Calculated properties

* tetragonal TbCo2B2 (I4/mmm): PBEsol+SOC (remark: not the ground state) net magnetic moment 1.19 μB/atom
* trigonal Ba2CdF6 (P-3m1): DFT-r2SCAN static dielectric constant 28.3
* tetragonal AuCu5Ga2 (I4/mmm): optPBE-vdW calculated band gap 0.00 eV
* Ag8Al (I4/mmm), -3% biaxial strain in the (110) plane: r²SCAN+SOC density of states within about 0.2 eV of the Fermi level 0.264 states/eV per atom, mean in-plane stress, positive in tension -3.167 GPa
* Mg2SiO4 (Fd-3m), -3.6% biaxial strain in the (001) plane: AM05 volume 9.0 Å³/atom; vs measured: unstrained Mg2SiO4 (Fd-3m): volume = 9.36 Å³/atom (diffraction)
* monoclinic ordered V5In0.5Ga0.5 (C2/m): optB88-vdW density of states within about 0.4 eV of the Fermi level 1.010 states/eV per atom
* KCsO (P4/nmm): revPBE0 calculated smallest direct gap 3.194 eV
* tetragonal ordered LiAl0.5Ga0.5Se2 (I-4): PET-OMAD-S (machine-learned potential) (remark: without LO-TO splitting) highest zone-center phonon frequency 359 cm-1